Calculations on cubic tantalum metal (Ta) in Im-3m, #229 with DFT (PBEsol) yield an incompressibility of 207 GPa. Experimentally, it has a bulk modulus of 194 GPa (bcc, ultrasonic measurement).
Calculations on cubic Ba2YBiO6 in Fm-3m, #225 (using the Ba2YNbO6 cell parameters) with PET-OMAD-S (machine-learned potential) yield an incompressibility of 152 GPa.
Calculations on monoclinic Pb8SeTe7 in C2/m, #12 with GFN1-xTB (tight binding) yield an incompressibility of 94 GPa.
With GFN1-xTB (tight binding), we obtain for monoclinic Ga5AlN6 in Cm, #8 an incompressibility of 98 GPa.